Computed values

According to DFT-HSE06, monoclinic Mn6 S4 Se1 Te1 [Cm] (under uniaxial strain of +1.5% in the [001] direction) (remark: not the ground state) has a volume of 25 Å³ per atom.

According to DFT-HSE06, tetragonal Ag1 Nb1 O4 Zn1 [I-4] has a volume of 17 Å³ per atom.

According to DFT-PBEsol, tetragonal Li1 Mg2 Sc2 [I4/mmm] has a volume of 22 Å³ per atom.

According to LAK, chalcopyrite MgSiN2 (under biaxial strain of -1.2% in the (001) plane) has a volume of 11 Å³ per atom.

At the PET-MAD-S 1.6 (machine-learned potential) level, orthorhombic Cd1 Cu2 Te4 Zr1 [Aem2] shows a volume of 30 Å³ per atom.

According to DFT (LDA), hexagonal LiIO3 has a volume of 12 Å³ per atom. As measured, it has a volume of 13.44 Å³/atom (diffraction).

According to DFT-PBEsol, Ti6Ge2Ta [P-62m] has a volume of 17 Å³ per atom.

At the rVV10 level, triclinic Br22 C10 [P-1] (remark: doubtful: the cells may differ in a second way, such as a distortion that only some of them made, so their differences needn't come from the stated change) shows a volume of 24 Å³ per atom.

At the vdW-DF-C09 level, tetragonal Al4 Ba1 [I4/mmm] shows a volume of 23 Å³ per atom.

At the DFT-r2SCAN level, chalcopyrite AgInSe2 [I-42d] (under biaxial strain of +1% in the (110) plane) shows a volume of 28 Å³ per atom. When unstrained AgInSe2 (I-42d) is measured, the volume is 27.27 Å³/atom (diffraction).

At the DFT-PBEsol level, Mo4CrMn3 [P4/mmm] shows a volume of 13 Å³ per atom.

According to EAM (force field), tetragonal Co4 Fe5 Ni1 [P4/mmm] has a volume of 11 Å³ per atom.

At the DFT-r2SCAN level, orthorhombic Cu3 Mn1 O4 [Cmmm] shows a volume of 10 Å³ per atom.

At the DFT-PBEsol level, tetragonal Fe4 Mn1 Ni1 Pd2 [P4/mmm] (under uniaxial strain of +1.2% in the [100] direction) shows a volume of 12 Å³ per atom.

According to MACE-MPA-0+D3(BJ) (machine-learned potential), cubic K2TeBr6 (under uniaxial strain of -3% in the [001] direction) has a volume of 34 Å³ per atom. Experiment gives unstrained K2TeBr6 (Fm-3m) a volume of 34.47 Å³/atom (diffraction).

According to DFT-r2SCAN, PtGeO [Pca21] has a volume of 14 Å³ per atom.

According to DFT (LDA), tetragonal Mo2 Ru1 Ta1 W2 [I4/mmm] has a volume of 15 Å³ per atom.

According to PET-OMat-S (machine-learned potential), RuCo2CuRh2Al6 [Pmm2] has a volume of 13 Å³ per atom.

At the optB88-vdW level, Ti3Mo2Al [P4/mmm] (at 12 GPa) shows a volume of 15 Å³ per atom.

At the r²SCAN+SOC level, orthorhombic Al1 Ir6 Li5 [Immm] shows a volume of 12 Å³ per atom.

According to MACE-MPA-0 (machine-learned potential), tetragonal Ru1 Si2 [P4/mmm] has a volume of 14 Å³ per atom.

At the MACE-MPA-0 (machine-learned potential) level, Ca2Mg2SiGe [Pmn21] shows a volume of 23 Å³ per atom.

According to SCAN+rVV10, TaMoSi3C5 [P3m1] has a volume of 11 Å³ per atom.

According to SevenNet-l3i5+D3(BJ) (machine-learned potential), C22H24S4 [P-1] has a volume of 10 Å³ per atom. As measured, it has a volume of 10.50 Å³/atom (293 K, diffraction).